Calculated properties

Calculations on monoclinic ordered Sr1.5Ca1.5Ge5 (space group No. 5) with r2SCAN yield a calculated band gap of 0.00 eV. With r2SCAN+rVV10, we obtain for PdNiSb4 (space group P4/mmm) a calculated band gap of 0.00 eV. With vdW-DF2, we obtain for monoclinic Ga4TiO8 (space group No. 12) (at 6 GPa) a calculated band gap of 2.62 eV. Calculations on PdSe2 (space group Pa-3) (+1.8% shear strain between [110] and [001]) with HSE06 yield a calculated band gap of 0.00 eV. In experiments on unstrained PdSe2 (layered pentagonal, Pbca), the band gap is 0.49 eV (300 K, photoconductor spectral response). Calculations on cubic Zn3CuS4 (space group No. 215) (+1% uniaxial strain along [111]) with HSE06 yield a calculated band gap of 0.00 eV. Calculations on orthorhombic MgNb3Ir2NiIn2 (space group No. 38) (on the lattice of MgZr3Ir2NiIn2) with HSE06 yield a calculated band gap of 0.00 eV. Calculations on trigonal RuIr3Ni4Ge4 (space group No. 156) with PBEsol yield a calculated band gap of 0.00 eV. Calculations on dry ice (CO2) (at 1 GPa) with MS2 yield a calculated band gap of 7.39 eV. With LDA, we obtain for monoclinic C3Br3N3 (space group No. 15) a calculated band gap of 3.05 eV. Calculations on tetragonal FeIr6Cu (space group No. 123) with HSE12s yield a calculated band gap of 0.00 eV. With PBEsol+DMFT, we obtain for orthorhombic Ba4Sr6NiPd (space group No. 47) a calculated band gap of 0.00 eV. With GAM, we obtain for rhombohedral KTcCl6 (space group No. 166) (+2.25% shear strain between [1-100] and [11-20]) a calculated band gap of 0.00 eV. With SOGGA, we obtain for A15 Mo3Sn (space group Pm-3n) a calculated band gap of 0.00 eV. Calculations on hexagonal LuSeH (space group No. 187) with PBEsol yield a calculated band gap of 1.15 eV. With HSE06, we obtain for naldrettite (Pd2Sb) a calculated band gap of 0.00 eV. Calculations on tetragonal CrPt4CoP (space group No. 123) (on the lattice of CrPt4PdP) with HSE06 yield a calculated band gap of 0.00 eV. Calculations on Ba2SH2 (space group I4/mmm) with SCAN0 yield a calculated band gap of 4.32 eV. With PBEsol, we obtain for Sc6NiZn5 (space group Immm) a calculated band gap of 0.00 eV. Calculations on trigonal SrAg2SeTe (space group No. 156) (+3% biaxial strain in the (10-10) plane, other dimensions held) with HSE06 yield a calculated band gap of 1.05 eV. With r2SCAN, we obtain for rhombohedral ordered Sn0.5Si0.125Ge0.375 (space group No. 160) (+0.75% uniaxial strain along [0001]) a calculated band gap of 0.00 eV. With HSE06, we obtain for monoclinic MgCdHg4S6 (space group No. 8) (+1.6% uniaxial strain along [100]) a calculated band gap of 1.35 eV. With HSE06, we obtain for Re4Fe2PtCo3 (space group P4mm) a calculated band gap of 0.00 eV. Calculations on hexagonal Rb2MnF6 (spins ferromagnetic) with r2SCANh yield a calculated band gap of 4.98 eV. Calculations on trigonal WReSeTe3 (space group No. 156) with HSE06 yield a calculated band gap of 0.00 eV. With PBEsol+SOC, we obtain for MnCoSn (space group I4mm) a calculated band gap of 0.00 eV. With r2SCAN, we obtain for KTlInF7 (space group Immm) (Imm2 order with 100% unlike pairs) a calculated band gap of 3.27 eV. Calculations on CsRb2IrO4 (space group I-4m2) with HSE06 yield a calculated band gap of 1.58 eV. With HSE06, we obtain for CaGeSe2O8 (space group R-3m) a calculated band gap of 3.20 eV. Calculations on triclinic C12H4F4Cl2Se2 (space group No. 2) (-1.5% uniaxial strain along [010]) with r2SCAN+D3(BJ)+SOC yield a calculated band gap of 1.80 eV. Calculations on tetragonal Pb2SnSTe2 (space group No. 139) with r2SCAN50 yield a calculated band gap of 2.16 eV. Calculations on triclinic Sn4Ge4SeSTe6 (space group No. 2) (+2.4% biaxial strain in the (001) plane, other dimensions held) with r2SCAN yield a calculated band gap of 0.30 eV. With r2SCAN, we obtain for tetragonal MnIr3 (space group No. 139) (spins parallel) a calculated band gap of 0.00 eV.